[DD-r2SCANH with spin-orbit coupling] alpha-BaZr(PO4)2 [C2/m]: calculated band-gap energy = 8.27 eV
[r2SCAN+D4] Ga2GeSe4 [R-3m]: calculated band-gap energy = 0.51 eV
[HSE06 hybrid DFT] tin diiodide (SnI2) [No. 62]: calculated band-gap energy = 2.58 eV [experiment: SnI2 (C2/m): band gap 2.4 eV]
[HSE06 hybrid DFT] PbLuCuS3 [No. 63]: calculated band-gap energy = 2.35 eV
[HSE06 hybrid DFT] Na5Co2Al3O10 [No. 12]: calculated band-gap energy = 4.83 eV
[GW (G₀W₀@r2SCAN)] chalcopyrite magnesium silicon phosphide: calculated band-gap energy = 2.32 eV [experiment: band gap 2.34 eV (chalcopyrite, UV-vis-NIR transmittance)]
[r2SCAN+rVV10] MgAlAsTe [No. 156]: calculated band-gap energy = 0.78 eV
[GW (G₀W₀@r2SCAN)] NaBa4B3P6 [No. 229], start: r²SCAN: calculated band-gap energy = 2.63 eV
[HSE06 hybrid DFT] RbLiSnO2 [C2/m]: calculated band-gap energy = 2.70 eV
[rev-vdW-DF2] WB2Se2S2 [No. 187]: calculated band-gap energy = 1.35 eV
[HSE06 hybrid DFT] CsBrF2 [P4/mmm]: calculated band-gap energy = 4.10 eV
[HSE06 hybrid DFT] Sr2AgPBr2 [No. 166]: calculated band-gap energy = 1.36 eV
[G0W0 with spin-orbit coupling] Mg2RuH6 [Fm-3m]: calculated band-gap energy = 4.69 eV
[HSE06 hybrid DFT] tetragonal lithium indium oxide: calculated band-gap energy = 3.39 eV [experiment: band gap 4.0 eV (tetragonal, powder, UV-vis diffuse reflectance)]
[DFT (PBE)] CuZnTeI [No. 25]: calculated band-gap energy = 0.61 eV
[r2SCAN+rVV10] Cs4OCl2 [No. 12]: calculated band-gap energy = 2.03 eV